Simulation summary

[hybrid DFT (HSE06)] TiSi2O6 [C2]: computed band gap = 6.13 eV
[hybrid DFT (HSE06)] KLaGeSe4 [P21]: computed band gap = 2.52 eV
[DFT (r2SCAN)] TlYI4 [#2]: computed band gap = 3.11 eV
[HSEsol] Mg4Te3S [I-42m]: computed band gap = 2.99 eV
[DFT (r2SCAN)] Ho3Cu4Ge4 [Immm] (remark: 4f levels left out): computed band gap = 0.00 eV
[hybrid DFT (HSE06)] BaPN2I [C2221]: computed band gap = 2.87 eV
[hybrid DFT (HSE06)] NaAuS [Cmcm]: computed band gap = 2.96 eV
[DFT (r2SCAN)] BaZn2As2 [P-3m1]: computed band gap = 0.54 eV [measured: BaZn2As2 (tetragonal ThCr2Si2-type (beta), I4/mmm): band gap = 0.23 eV (ceramic, four-probe dc conductivity)]
[G0W0 with spin-orbit coupling] Na2TeCl6 [#148]: computed band gap = 4.74 eV
[GW (G0W0@r2SCAN)] CsZn4P3 [#123], start: r²SCAN: computed band gap = 0.97 eV
[r2SCAN+rVV10] AlMoCl6 [#2]: computed band gap = 2.24 eV
[r2SCAN+D4] WMo2Se6 [#63]: computed band gap = 1.08 eV